First-principles data

TaNb<sub>2</sub>C<sub>3</sub> (tantalum niobium carbide) in P-3m1, no. 164, +1.2% axial strain in the [0001] direction
functional: GGA-PBE
volume: 11 Å^3/atom

Al-Co-Pt-Ni compound AlCoPtNi in Pmm2, no. 25
functional: EAM (force field)
volume: 13 Å^3/atom

RuNi<sub>3</sub>Si<sub>2</sub> (ruthenium nickel silicide) in P-3m1, no. 164
functional: GGA-PBE
volume: 12 Å^3/atom

Cd<sub>3</sub>ZnSe<sub>4</sub> (cadmium zinc selenide) in Pm, no. 6, +2.4% axial strain in the [100] direction
functional: PET-OMAD-S (machine-learned potential)
volume: 27 Å^3/atom

MnPdNiIn in F-43m
functional: GGA-PBEsol
volume: 15 Å^3/atom

PtNiSi<sub>2</sub> (platinum nickel silicide) in Pmc2<sub>1</sub>, no. 26, biaxially strained by -1.5% in the (001) plane
functional: PET-OMat-S (machine-learned potential)
volume: 14 Å^3/atom

Bi<sub>2</sub>DyO<sub>4</sub>Br in P4/mmm, no. 123
functional: SevenNet-l3i5 (machine-learned potential)
volume: 18 Å^3/atom
measured: volume 17.17 Å³/atom (diffraction)

CrMoN<sub>2</sub> (chromium molybdenum nitride) in P-3m1, no. 164, P-3m1-ordered, unlike-pair fraction 62%
functional: GGA-PBE
remark: doubtful: the cells may differ in a second way, such as a distortion that only some of them made, so their differences needn't come from the stated change
volume: 9 Å^3/atom

LaMnSi<sub>3</sub> (lanthanum manganese silicide) in P6<sub>3</sub>/mmc, no. 194
functional: GGA-PBE
volume: 17 Å^3/atom

Mg2CdZnO4 in P4/mmm, -2% uniaxial strain along [110]
functional: PET-OMat-S (machine-learned potential)
volume: 11 Å^3/atom

AlIn<sub>5</sub>N<sub>4</sub>P<sub>2</sub> in Cm, no. 8
functional: GGA-PBE
volume: 18 Å^3/atom

rock-salt zirconium nitride in Fm-3m, no. 225
functional: GGA-PBE
volume: 12 Å^3/atom
measured: volume 11.99 Å³/atom (diffraction)

HgCaGeSe<sub>3</sub> in P-6, no. 174
functional: GGA-PBE
volume: 33 Å^3/atom

YAlN<sub>2</sub> (yttrium aluminum nitride) in P4/mmm, no. 123
functional: PET-MAD-S 1.6 (machine-learned potential)
volume: 12 Å^3/atom

Cs-Na compound CsNa<sub>4</sub> in Immm, no. 71
functional: DFT-LDA
volume: 44 Å^3/atom

Rb<sub>3</sub>NbO<sub>8</sub> (rubidium niobium oxide) in I-42m, no. 121
functional: GGA-PBEsol
volume: 16 Å^3/atom

K8LiAlP4 in C2/m, +1% biaxial strain in the (010) plane
functional: GGA-PBE
volume: 37 Å^3/atom

ZrSi<sub>2</sub>O<sub>6</sub> in C222, no. 21, under 6 GPa pressure
functional: PET-OMAD-S (machine-learned potential)
volume: 16 Å^3/atom

InGaAl₄Sb₆ in P3m1, +1.6% biaxial strain in the (0001) plane
functional: PET-OMat-S (machine-learned potential)
volume: 32 Å^3/atom

hexagonal Li3P in P63/mmc, -0.5% biaxial strain in the (11-20) plane
functional: MACE-MPA-0+D3(BJ) (machine-learned potential)
volume: 13 Å^3/atom
measured: unstrained Li3P (P63/mmc): volume 14.63 Å³/atom (167 K, diffraction)

PbSnSTe in R3m
functional: MACE-MPA-0 (machine-learned potential)
volume: 31 Å^3/atom

PdSeS in Pca2<sub>1</sub>, no. 29, biaxially strained by -1.5% in the (010) plane
functional: rev-vdW-DF2
volume: 20 Å^3/atom

Zr<sub>2</sub>Ti<sub>2</sub>NbN<sub>5</sub> (zirconium titanium niobium nitride) in C2/m, no. 12, biaxially strained by -1% in the (001) plane
functional: rev-vdW-DF2
volume: 11 Å^3/atom

Ag-Pd-Sn compound Ag<sub>2</sub>PdSn in Pm, no. 6, +1.6% axial strain in the [100] direction
functional: MACE-MPA-0 (machine-learned potential)
volume: 18 Å^3/atom

Mn-Fe-Ni compound MnFe<sub>2</sub>Ni<sub>5</sub> in C222, no. 21, biaxially strained by +3% in the (001) plane
functional: GGA-PBEsol
volume: 11 Å^3/atom

MoSnO4 in Pmn21
functional: GGA-PBEsol
volume: 12 Å^3/atom

GaIn<sub>3</sub>PAs<sub>3</sub> in Pmm2, no. 25
functional: MACE-MPA-0 (machine-learned potential)
volume: 27 Å^3/atom

MgAl2PbO6 in P4/mmm
functional: MACE-MPA-0 (machine-learned potential)
volume: 11 Å^3/atom

Ba<sub>2</sub>NbPbO<sub>6</sub> (barium niobium lead oxide) in P4/mmm, no. 123
functional: GGA-PBEsol
volume: 15 Å^3/atom

Ni-Fe compound NiFe in Cm, no. 8, biaxially strained by +1% in the (001) plane
functional: GGA-PBE
volume: 11 Å^3/atom
measured: unstrained NiFe (P4/mmm): volume 11.49 Å³/atom (diffraction)

Ba<sub>2</sub>HfO<sub>4</sub> (barium hafnium oxide) in I4/mmm, no. 139, under 4 GPa pressure
functional: GGA-PBEsol
volume: 16 Å^3/atom

CuAgCl<sub>2</sub> (copper silver chloride) in P-4m2, no. 115, under 2 GPa pressure
functional: GFN1-xTB (tight binding)
remark: doubtful: it relaxed to a cell whose proportions differ from the given one's by over 8%
volume: 23 Å^3/atom